{"compound": "trigonal ordered Hg0.5Zn0.5Te", "space_group": "P3m1, no. 156", "method": "mBJ", "computed band gap Eg [eV]": 0.9}
{"compound": "B19 WIr", "system": "+1.12% shear strain between [001] and [010]", "method": "LAK", "computed band gap Eg [eV]": 0.0}
{"compound": "tetragonal ordered Zr0.5Hf0.5O2", "space_group": "P-4m2, no. 115", "system": "on the lattice of ZrTiO4", "method": "PBEsol", "computed band gap Eg [eV]": 4.3}
{"compound": "tetragonal RhAl4", "space_group": "I4/m, no. 87", "method": "r²SCAN", "computed band gap Eg [eV]": 0.0}
{"compound": "orthorhombic PdAu7", "space_group": "Cmmm, no. 65", "system": "-3% uniaxial strain along [100], other dimensions held", "method": "PBE", "computed band gap Eg [eV]": 0.0}
{"compound": "tetragonal Ca4ZnO5", "space_group": "I4/mmm, no. 139", "method": "PBE", "computed band gap Eg [eV]": 2.4}
{"compound": "tetragonal YNbO4", "space_group": "P-4m2, no. 115", "method": "PBEsol", "computed band gap Eg [eV]": 1.7, "observed": "YNbO4 (C2/c): band gap 4.1 eV"}
{"compound": "Ag3Se2", "space_group": "P-421m", "method": "PBE+SOC", "computed band gap Eg [eV]": 0.0}
{"compound": "InAl2As3", "space_group": "P3m1", "system": "on the lattice of InAl2Sb3", "method": "HSE06", "computed band gap Eg [eV]": 0.2}
{"compound": "monoclinic Bi2TaPO8", "space_group": "Cm, no. 8", "method": "r²SCAN", "computed band gap Eg [eV]": 3.1}
{"compound": "CdCl2-type MnCl2", "space_group": "R-3m, no. 166", "system": "on the lattice of CdCl2", "method": "r²SCAN", "computed band gap Eg [eV]": 3.1}
{"compound": "SrMnSb2", "space_group": "I-4m2", "system": "at 8 GPa", "method": "PBEsol", "computed band gap Eg [eV]": 0.0}
{"compound": "Pt2SiGe", "space_group": "Pmc21", "system": "on the lattice of Ni2SiGe", "method": "r²SCAN", "computed band gap Eg [eV]": 0.0}
{"compound": "monoclinic Hf3Ti2MoN6", "space_group": "Pm, no. 6", "system": "-2.4% biaxial strain in the (010) plane", "method": "PBEsol", "computed band gap Eg [eV]": 0.0}
{"compound": "monoclinic ordered Ga0.75Al0.25As", "space_group": "Cm, no. 8", "system": "+1% biaxial strain in the (001) plane, other dimensions held", "method": "PBE", "computed band gap Eg [eV]": 0.6, "observed": "Ga0.75Al0.25As (alloy, F-43m): band gap 1.81 eV (film, 300 K, direct, reflectivity)"}
{"compound": "orthorhombic ZrO2", "space_group": "Ccce, no. 68", "system": "on the lattice of TiO2", "method": "r²SCAN", "computed band gap Eg [eV]": 4.5, "observed": "ZrO2 (phase not stated): band gap 5.8 eV (gate oxide)"}
{"compound": "rhombohedral ordered In1.5Al0.5O3", "space_group": "R3, no. 146", "system": "+1.6% biaxial strain in the (0001) plane", "method": "PBE", "computed band gap Eg [eV]": 1.4}
{"compound": "trigonal ordered MoSe1.5Te0.5", "space_group": "P3m1, no. 156", "system": "P3m1 order with 6% unlike pairs", "method": "HSE06@PBE", "computed band gap Eg [eV]": 1.0, "observed": "MoSe1.5Te0.5 (alloy, P63/mmc): optical gap 1.42 eV (1 layer, photoluminescence peak)"}
{"compound": "orthorhombic Sr2TiSnO6", "space_group": "Amm2, no. 38", "system": "on the lattice of Ba2TiSnO6", "method": "PBEsol", "computed band gap Eg [eV]": 2.2}
{"compound": "orthorhombic Cs2Au4CdS4", "space_group": "Ibam, no. 72", "method": "HSE06@PBE", "computed band gap Eg [eV]": 3.0}
{"compound": "CdFeO2", "space_group": "P4/mmm", "method": "HSE06", "computed band gap Eg [eV]": 0.0}
{"compound": "6H-ZnS", "system": "+1.6% biaxial strain in the (0001) plane", "method": "HSE06@PBE", "computed band gap Eg [eV]": 3.2, "observed": "unstrained ZnS (6H, P63mc): band gap 3.84 eV"}
{"compound": "orthorhombic BeIBr", "space_group": "Ima2, no. 46", "system": "-3.6% biaxial strain in the (001) plane, other dimensions held", "method": "HSE06@PBE", "computed band gap Eg [eV]": 5.2}
{"compound": "cubic Ca3ZnO4", "space_group": "Pm-3m, no. 221", "method": "PBE", "computed band gap Eg [eV]": 1.0}
{"compound": "hexagonal Pd8Pb3Si", "space_group": "P-6m2, no. 187", "system": "on the lattice of Pd8Ge3Si", "method": "r²SCAN", "computed band gap Eg [eV]": 0.0}
{"compound": "monoclinic Hf2TiMoSi4", "space_group": "Pm, no. 6", "method": "r²SCAN", "computed band gap Eg [eV]": 0.0}
{"compound": "ordered In0.5Ga0.5Te", "system": "free-standing 2D crystal", "method": "PW91", "computed band gap Eg [eV]": 1.4}
{"compound": "rock-salt YS", "space_group": "Fm-3m, no. 225", "method": "revPBE", "computed band gap Eg [eV]": 0.0, "observed": "band gap 0 eV (a metal, no gap)"}
{"compound": "orthorhombic ordered GeS0.5Se0.5", "space_group": "Amm2, no. 38", "method": "r²SCAN", "computed band gap Eg [eV]": 0.6, "observed": "GeS0.5Se0.5 (alloy, Pnma): band gap 1.38 eV (polarised absorption and photoreflectance)"}
{"compound": "Sn4Ge2HfSiO16", "space_group": "Fmmm", "method": "PBE0@PBE", "computed band gap Eg [eV]": 4.0}
{"compound": "trigonal CdGe2Br6", "space_group": "P-3m1, no. 164", "method": "vdW-DF", "computed band gap Eg [eV]": 2.4}
{"compound": "monoclinic SnSi5Ge6", "space_group": "Cm, no. 8", "method": "GFN1-xTB (tight binding)", "computed band gap Eg [eV]": 0.2}